Crystal	Space group	Case	Method	Remark	Maximum zone-center phonon frequency (no LO-TO splitting) [cm-1]	experimental value
Pt5W	P-62m	uniaxial strain ∥ [1-100]: +3%, transverse dimensions constant	SevenNet-0 (machine-learned potential)	without LO-TO splitting	117	-
Ag2BaSi2	I4/mmm	-	SevenNet-l3i5 (machine-learned potential)	without LO-TO splitting	357	-
MgSO4	I-4	-	r2SCAN	without LO-TO splitting	1126	MgSO4 (Pnma): highest zone-centre phonon = 1256 cm⁻¹ (powder, Raman spectroscopy)
ZnHgCd2S4	P3m1	-	PET-MAD-S 1.6+D3(BJ) (machine-learned potential)	without LO-TO splitting	333	-